First-principles data

Zr4Pb3C2 [P-6m2]
functional: r2SCAN meta-GGA
V/N: 20.1 Å³ per atom

BaHfSe3 [Pnma]
functional: r2SCAN meta-GGA
V/N: 29.0 Å³ per atom

indium borate (InBO3) [P63/m]
functional: r2SCAN meta-GGA
V/N: 10.7 Å³ per atom
experiment: InBO3 (R-3c): volume 10.36 Å³/atom (296 K, diffraction)

SrAl2Te4 [I422]
functional: r2SCAN meta-GGA
V/N: 33.9 Å³ per atom

CuPdO2 [Pmmm]
functional: r2SCAN meta-GGA
V/N: 11.7 Å³ per atom

PbICl [P4/nmm]
functional: r²SCAN+rVV10
V/N: 30.4 Å³ per atom

CoRh4Ge2 [P4/mmm]
functional: r2SCAN meta-GGA
V/N: 14.2 Å³ per atom

CsPrBr4 [P4/nbm]
functional: r²SCAN+rVV10
V/N: 35.2 Å³ per atom

CeTiO4 [I41/a]
functional: r²SCAN+U
V/N: 12.3 Å³ per atom

WTe2SO12 [P-1]
functional: r²SCAN+D4
V/N: 12.3 Å³ per atom

bismuth orthosilicate (Bi4Si3O12) [I-43d]
functional: r²SCAN+rVV10
V/N: 14.1 Å³ per atom
experiment: volume 14.38 Å³/atom (diffraction)

PtSi2 [Fm-3m]
functional: GGA-PBEsol
V/N: 15.9 Å³ per atom

CeNi5 [P6/mmm]
functional: r2SCAN meta-GGA
V/N: 13.4 Å³ per atom
experiment: volume 13.62 Å³/atom (diffraction)

ZrVZn4 [P63mc]
functional: r2SCAN meta-GGA
V/N: 15.3 Å³ per atom

Y2ZnSe4 [Fd-3m]
functional: r²SCAN+rVV10
V/N: 26.6 Å³ per atom

CdZnF4 [C2/c]
functional: r2SCAN meta-GGA
V/N: 12.3 Å³ per atom

CoNiRhZn [F-43m]
functional: r2SCAN meta-GGA
V/N: 12.3 Å³ per atom

TiTa3Ni12 [Fmm2]
functional: r2SCAN meta-GGA
V/N: 11.9 Å³ per atom

Pd7Te2 [R-3]
functional: DFT-LDA
V/N: 15.9 Å³ per atom

Ca5Y2O7 [I4/mmm]
functional: HSE06 hybrid DFT
V/N: 13.7 Å³ per atom

HfCoGa5 [P4/mmm]
functional: r2SCAN meta-GGA
V/N: 15.7 Å³ per atom

CsHf2Ti4GaSi9Te2 [P-4m2]
functional: r2SCAN meta-GGA
V/N: 18.1 Å³ per atom

Ag15Cd8ZnGe7BSe32 [P1]
functional: HSEsol
V/N: 25.3 Å³ per atom

CdZn2Be2S5 [C2]
functional: r²SCAN+rVV10
V/N: 18.1 Å³ per atom

GdTi16Ge15O48 [P1]
functional: r²SCAN+U+rVV10
V/N: 13.4 Å³ per atom

Ir13Al12Si16 [Pm-3m]
functional: r2SCAN meta-GGA
V/N: 15.0 Å³ per atom

AlSi3N [Cc]
functional: r2SCAN meta-GGA
V/N: 16.0 Å³ per atom

Mg3Mo7O24 [P-1]
functional: r²SCAN+U
V/N: 16.8 Å³ per atom

Co5Ga4Sb2 [C2/m]
functional: r2SCAN meta-GGA
V/N: 15.1 Å³ per atom

NaTa2N3 [P-3m1]
functional: r2SCAN meta-GGA
V/N: 11.5 Å³ per atom

Na2AlF5 [Cmcm]
functional: r2SCAN meta-GGA
V/N: 13.5 Å³ per atom

CdThSe3 [Cmcm]
functional: r²SCAN+rVV10
V/N: 25.5 Å³ per atom